Computed values

crystal & symmetry & system & functional & remark & result & experiment \\
\hline
ZrS(10-10) & P6_3/mmc, hexagonal & 11.6-Å-thick slab & GGA-PBEsol & - & density of states within about 0.2 eV of the Fermi level 0.541 states/eV per atom & - \\
rhombohedral Bi2Se3 & - & free-standing 2D crystal, 2-layer & r²SCAN & - & calculated smallest direct gap 0.727 eV & Bi2Se3 (tetradymite-type layered, R-3m): optical gap 0.58 eV (few layers, film, 4 layers, optical absorption) \\
InGa3Te4 & P3m1 & Pb substituting for Ga (site 1 of 3), 1 in 12 & DFT-LDA & doubtful: the moment doesn't fit the electron count, so bands are partly filled on this k-mesh & net spin moment of the cell 0.601 μB; largest spin moment on one atom 0.099 μB & - \\
Na3CuO2 & Ibam & neutral Na vacancy (11-fold site), 24-atom cell & GGA-PBEsol & - & net spin moment of the cell 1 μB; largest spin moment on one atom 0.265 μB & - \\
Pb3ZrTi2O9 & Cmm2, orthorhombic & neutral O monovacancy (next to 2 Ti), 30 atoms/cell & GGA-PBE & - & calculated widest gap near the Fermi level 1.160 eV; calculated gap between filled and empty levels 0.837 eV & - \\
PbSnSSe & R3m & (11-20) surface, 6.4 Å film & PET-OMat-S (machine-learned potential) & - & surface energy 0.39 J/m2 & - \\
HfTiSi2O8 & Cmmm, orthorhombic & neutral interstitial O, 24-atom host supercell, chemical potentials taken from the elemental phases & GGA-PBE & - & formation energy 1.66 eV & - \\
WMo2S3Se3 & Cm & Br substituting for Se (next to 3 Mo), 1 in 9 & PBE+D3(BJ) & - & substitution energy 1.13 eV & - \\
Mg3ZnO4 & Pm-3m & - & GGA-PBEsol & - & calculated band gap 2.21 eV & - \\
HfZrSi2O8 & Cm, monoclinic & substitutional vanadium on the Si site (site 2 of 2), 12.5% V doping & r²SCAN & - & lattice constant a 12.20 Å; lattice constant b 3.753 Å; lattice constant c 6.470 Å; mean distance from the doped site to its 6 nearest neighbours 1.943 Å; change in volume per atom 1.430 % & - \\
CuPt-ordered In0.5Ga0.5P(11-20) & - & 8.0-Å-thick slab & PET-OMat-S (machine-learned potential) & - & surface energy 0.59 J/m2 & - \\
ordered Sn0.5Si0.5O2 & P2_1, monoclinic & neutral Si monovacancy, 24 atoms/cell & GGA-PBE & - & calculated widest gap near the Fermi level 0.912 eV; calculated gap between filled and empty levels 0.912 eV & - \\
ordered Ga0.75Al0.25P & Pmm2, orthorhombic & neutral Al monovacancy, 32 atoms/cell & GGA-PBE & doubtful: the moment doesn't fit the electron count, so bands are partly filled on this k-mesh & net spin moment of the cell 1.881 μB; largest spin moment on one atom 0.135 μB & - \\
Sc5InN6 & C2/m, monoclinic & - & PET-OMAD-S+D3(BJ) (machine-learned potential) & - & bulk modulus 204 GPa & - \\
LiH & Fm-3m & (110) surface, 9.9 Å film & GGA-PBEsol & - & surface energy 0.80 J/m2 & - \\
NbWTe4 & Cm & - & DFT-LDA & - & volume 24.8 Å³/atom & - \\
HfTaSi4 & C2/m, monoclinic & - & optB88-vdW & doubtful: it includes the strain energy of another functional's geometry & formation energy -0.31 eV/atom & - \\
Ni3PdSiGe3 & Pm, monoclinic & - & GGA-PBEsol & - & volume 13.5 Å³/atom & - \\
Cd2ZnS2Se & I-4m2 & (100) surface, 6.1 Å film & DFT-LDA & doubtful: it includes the strain energy of another functional's geometry & surface energy 0.54 J/m2 & - \\
ZnCdCu2F8 & I422 & - & PBEsol+U & - & magnetic moment 0.17 μB/atom & - \\
K3LiGe4 & Pnma & Ba substituting for K (16-fold site), 1 in 12 & GGA-PBEsol & - & calculated widest gap near the Fermi level 1.065 eV; calculated gap between filled and empty levels 0.000 eV & - \\
Sn2GeSe6 & P-31m, trigonal & free-standing 2D crystal, layer number N = 1 & r2SCAN+rVV10 & - & electron affinity 5.41 eV & - \\
Tc & Fm-3m & (001) surface, 3.9 Å film & DFT-LDA & doubtful: it includes the strain energy of another functional's geometry & surface energy 3.21 J/m2 & - \\
orthorhombic PtSi(010) & Pnma, orthorhombic & 3.6-Å-thick slab & GGA-PBE & - & mean distance to the nearest neighbour 2.449 Å; distance between the film's outermost nuclei 2.649 Å; shortest distance between two atoms 2.449 Å & - \\